Computed values

| compound | space group | case | observed | functional | remark | enthalpy of formation [eV/atom] |
|---|---|---|---|---|---|---|
| Ni2CdPb | P-6m2 | - | - | r2SCAN | doubtful: it includes the strain energy of another functional's geometry | 0.03 |
| hexagonal ZrSSe | P6₃mc | - | - | PET-OMAD-S (machine-learned potential) | doubtful: it includes the strain energy of another functional's geometry | -1.33 |
| monoclinic Ga₂PAs | Pm | - | - | PBEsol | - | -0.36 |
| orthorhombic SnPbCs₂I₃Cl₃ | Pmmm | - | - | PET-OMat-S (machine-learned potential) | - | -1.35 |
| monoclinic BiSb₃Se₄Te₂ | Pm | 2D sheet, 1L | - | r²SCAN+D3(BJ) | - | -0.18 |
| rhombohedral lithium gallium sulfide | R3m | - | - | PBE | - | -0.87 |
| tetragonal Hf₂GeSiO₈ | I-4 | - | - | PBE | doubtful | -2.78 |
| rhombohedral sodium tantalum oxide | R3c | - | NaTaO3 (orthorhombic perovskite, Pnma): formation enthalpy -1378 kJ/mol (powder, 298 K, oxide melt solution calorimetry with thermochemical cycle) | BLYP | doubtful: it includes the strain energy of another functional's geometry | -2.76 |
| monoclinic HgZn₅S₄Se₂ | Cm | - | - | PBEsol | - | -0.67 |
| orthorhombic hafnia | Pca2₁ | - | HfO2 (phase not stated): formation enthalpy -271 kcal/mol, or -3.92 eV/atom (298 K) | PBE | - | -3.46 |
| monoclinic Sn₃SSe₅ | Cm | - | - | PBE+D3(BJ) | - | -0.40 |
| GeSiO4 | I-4 | - | - | PBE+D3(BJ) | doubtful: it includes the strain energy of another functional's geometry | -2.12 |
| chalcopyrite CuGaSe2 | I-42d | - | formation enthalpy -316.6 kJ/mol | LDA | - | -0.39 |
| monoclinic Al₆P₂As₃Sb | Cm | - | - | SCAN | doubtful: it includes the strain energy of another functional's geometry | -0.55 |
| rhombohedral MoW₄ | R-3m | - | - | MACE-MPA-0 (machine-learned potential) | - | 0.00 |
| monoclinic AlGa₃As₄ | Cm | - | - | PET-MAD-S 1.6 (machine-learned potential) | - | -0.49 |
| tetragonal ZrHfC₂ | P4/mmm | - | - | PET-OMat-S (machine-learned potential) | - | -0.96 |
| IrCo6 | C2/m | - | - | PBEsol | - | 0.05 |
| orthorhombic Ag₂Sr | Imma | - | - | PBE | - | -0.31 |
| triclinic Mg₄Ge₂SnSiN₈ | P1 | - | - | PBEsol | doubtful: it includes the strain energy of another functional's geometry | -0.79 |
| monoclinic CrKAs₂S₇ | C2 | - | - | PBEsol | - | -0.37 |
| VHf₂Se₆ | - | 2D sheet | - | MACE-MPA-0 (machine-learned potential) | - | -1.10 |
| rhombohedral BiSbS₃ | R3m | - | - | PBE+D3(BJ) | - | -0.40 |
| Co6Pd | C2/m | - | - | PET-OMat-S (machine-learned potential) | - | 0.04 |
| alpha-TiNI | Pmmn | sheet, 1 layer | - | r2SCAN | doubtful: it includes the strain energy of another functional's geometry | -1.42 |
| rhombohedral MgBaC₂O₆ | R-3m | - | formation enthalpy -2351 kJ/mol (powder, 298.15 K, temperature dependence of the solubility product) | LDA | doubtful: it includes the strain energy of another functional's geometry | -2.49 |
| GaGeTe | R-3m | - | - | PBE+D3(BJ) | - | -0.21 |
| orthorhombic Ti₃HfSi₈ | C222 | - | - | optB88-vdW | doubtful: it includes the strain energy of another functional's geometry | -0.41 |
| Ga2CO | R3m | - | - | PBE | doubtful: it includes the strain energy of another functional's geometry | -0.44 |
| rhombohedral InLuO₃ | R-3 | - | - | SevenNet-l3i5 (machine-learned potential) | - | -2.60 |
| monoclinic GeSiC | C2/m | - | - | PBE | - | 0.38 |
| orthorhombic SnGeF₄ | C222₁ | - | - | PBE | doubtful: it includes the strain energy of another functional's geometry | -2.16 |